First-principles data

When lead replacing bismuth in Fr$_{2}$AgBiI$_{6}$ (No. 225) (1/4 substitution) is calculated with r2SCAN+SOC (remark: doubtful: it includes the strain energy of another functional's geometry), the substitution energy is -0.22 eV.

When FeCo$_{2}$Ni$_{4}$ (No. 160) is calculated with r2SCAN, the magnetic moment is 1.34 μB/atom.

When lutetium replacing scandium in 2H-ScCuO$_{2}$ (No. 194) (25% Lu-doped) is calculated with v2-sregTM, the theoretical largest eigenvalue gap in the neighborhood of the Fermi level is 2.418 eV and the theoretical HOMO-LUMO gap is 2.418 eV. Experiment gives undoped ScCuO2 (3-layer polytype, R-3m) an optical gap of 3.88 eV (powder, UV-vis absorption spectra).

We ran r2SCAN on the Y$_{2}$PtAl(110) surface (No. 123) (10.0 Å thick) and found that its theoretical bandgap energy is 0.00 eV.

We ran Stillinger-Weber (force field) on Cd$_{6}$SSe$_{4}$Te (No. 5) and found that its bulk modulus K is 53 GPa.

When the V$_{2}$MoO$_{6}$(001) surface (No. 136) (4.1 Å thick) is calculated with HSEsol, the work function is 4.26 eV.

When ordered PtSe$_{0.75}$S$_{0.25}$ (No. 221) is calculated with BEEF-vdW, the bulk modulus K is 119 GPa.

When the HfW$_{2}$TiO$_{8}$(010) surface (No. 44) (10.2 Å thick) is calculated with PBEsol, the γ$_{surf}$ is 0.96 J m⁻².